Calculated properties

PET-MAD-S 1.6 (machine-learned potential) gives NaBiO2 (C2/c) a cell volume per atom of 15.5 Å^3/atom. In the lab, NaBiO2 (C2/c) shows a volume of 15.60 Å³/atom (diffraction). PET-OMAD-S (machine-learned potential) gives marcasite FeS2 (-2% biaxial strain in the (001) plane) an E(ε) − E(0) of 12.16 meV atom⁻¹ and an average in-plane stress (tensile positive) of -7.661 GPa. WC gives ZrSiC2 (P63mc, no. 186) a m_e* of 0.45 m_0. PET-OMat-S (machine-learned potential) gives InAlPSb (P3m1) a lowest optical-branch frequency at the BZ center (negative for an imaginary mode) of 49.00 1/cm. B3PW91 predicts that BiSbTe3 (R3m) has a calculated E_g^dir of 0.644 eV. vdW-DF2 predicts that ordered Hf0.5Ti0.5S0.5Se1.5 (P3m1, no. 156) (+1.5% uniaxial strain along [11-20], other dimensions held) (remark: doubtful) has an average DOS within approximately ±0.2 eV of the Fermi level of 0.124 states/eV per atom. HSE06@PBE gives alpha-Ga4GeO8 a calculated E_g of 4.08 eV. PBE predicts that FeMnPdNi (Pmmm, no. 47) (on the lattice of FePtPdNi) has a magnetization M of 1.85 μ_B/atom. RPBE predicts that B2 RuTi (Pm-3m, no. 221) has a bulk modulus of 205 GPa. PBE gives Cu (Fm-3m) (remark: doubtful) a shear modulus (VRH average) of 52.94 GPa, a Young's modulus (Voigt–Reuss–Hill average) of 142.3 GPa, an elastic stiffness constant C11 of 188.6 GPa, an elastic stiffness constant C12 of 134.0 GPa, an elastic stiffness constant C44 of 82.23 GPa and a Poisson's ratio (Hill) of 0.344. Experimentally, Cu (Fm-3m) has a shear modulus of 48 GPa (bulk), a Young's modulus of 130 GPa (soft), a C11 of 168 GPa (fcc, single crystal), a C12 of 122 GPa (fcc), a C44 of 75.6 GPa (single crystal, 293 K, adiabatic) and a Poisson's ratio of 0.34 (polycrystal, 295 K). MACE-MPA-0 (machine-learned potential) gives ZrVSi4 (P2, no. 3) a cell volume per atom of 14.5 Å^3/atom. HSE06 predicts that CaCdZnO3 (P3m1, no. 156) has a calculated E_g of 2.01 eV.